Simulation summary

[LAK] MoHfCN (No. 174), at 12 GPa: calculated bandgap = 0.0 eV
[PBE0] Hg2Mg2SeTe3 (No. 25), on the lattice of Cd2Hg2SeTe3: calculated bandgap = 1.7 eV
[HSE] HfSnO3 (No. 148), +3% biaxial strain in the (0001) plane, other dimensions held: calculated bandgap = 3.4 eV
[SCAN] GeSiO4 (No. 173): calculated bandgap = 5.0 eV
[rVV10] SnGeSbGaTe5 (No. 156): calculated bandgap = 0.0 eV
[DFT-LDA] SrNbPS6 (P312), on the lattice of SrNbSbS6: calculated bandgap = 0.0 eV
[GGA-PBE] SrAl2HfO6 (P4/mmm), at 15 GPa: calculated bandgap = 2.3 eV
[AM05] Nb2TiSi6 (No. 21): calculated bandgap = 0.0 eV
[r²SCAN] VNb2Ti3N6 (No. 38), -1.5% biaxial strain in the (001) plane: calculated bandgap = 0.0 eV
[GGA-PBE] Ti2ZrPb3O9 (No. 99): calculated bandgap = 1.7 eV
[HSEsol] Sc2Ge2Te5 (No. 164), -1.2% uniaxial strain along [11-20]: calculated bandgap = 0.9 eV
[HSEsol] PbTlI3 (No. 63), +4.5% shear strain between [001] and [100]: calculated bandgap = 2.8 eV; vs expt.: unstrained PbTlI3 (Cmcm): band gap 2.3 eV
[GGA-PBE] SnTiMg2O6 (No. 146): calculated bandgap = 3.2 eV
[PBEsol+SOC] AlIn (No. 221), on the lattice of InSn: calculated bandgap = 0.0 eV
[r²SCAN+rVV10] ZnHgO2 (No. 156), on the lattice of CdZnO2: calculated bandgap = 0.0 eV
[GGA-PBEsol] AlScO3 (No. 161): calculated bandgap = 4.8 eV
[WC] LaReSbBi (No. 139): calculated bandgap = 0.0 eV
[DFT-LDA] SnCuAu (No. 139): calculated bandgap = 0.0 eV
[PBE0] Zn3CdTe4 (No. 156), +1% uniaxial strain along [0001]: calculated bandgap = 2.3 eV
[HSE06@PBE] ZrHfSr2N4 (No. 12), +3% uniaxial strain along [100]: calculated bandgap = 1.2 eV
[GW (G0W0 from PBE)] GaInAl2O6 (No. 146): calculated bandgap = 5.1 eV
[DFT-LDA] CdCl2 (No. 166), +1% biaxial strain in the (0001) plane: calculated bandgap = 3.0 eV; vs expt.: unstrained CdCl2 (R-3m): band gap 6.4 eV (single crystal, near-normal-incidence reflectance)
[PBE0@PBE] GaN (No. 194): calculated bandgap = 2.9 eV; vs expt.: GaN (P63mc): band gap 3.5 eV (bulk)
[HSE06@PBE] NbTaO5 (No. 31): calculated bandgap = 4.0 eV
[DFT-LDA] Mo2S3Se (No. 156), -1.5% biaxial strain in the (0001) plane: calculated bandgap = 0.7 eV; vs expt.: Mo2S3Se (alloy, P63/mmc): optical gap 1.79 eV (1 layer, photoluminescence)
[optB88-vdW] TaPI (No. 187), +4.5% shear strain between [11-20] and [1-100]: calculated bandgap = 0.0 eV
[GGA-PBE] Fe2Cr2C (No. 123), +2% uniaxial strain along [001], other dimensions held (remark: doubtful): calculated bandgap = 0.0 eV
[r²SCAN] rock salt TlBr (No. 225): calculated bandgap = 2.5 eV; vs expt.: TlBr (CsCl type, Pm-3m): band gap 2.68 eV
[GFN1-xTB (tight binding)] Si4C (Imma): calculated bandgap = 0.0 eV; vs expt.: Si0.8C0.2 (alloy, amorphous): band gap 2.0 eV (film, plasma-deposited from SiH4 and C2H4)
[SCAN] Ba2STe (No. 166), on the lattice of Eu2STe: calculated bandgap = 1.0 eV
[GGA-PBE] Al2ScSb3 (No. 187): calculated bandgap = 0.0 eV
[HSE] AlGaIn2As4 (No. 25): calculated bandgap = 0.8 eV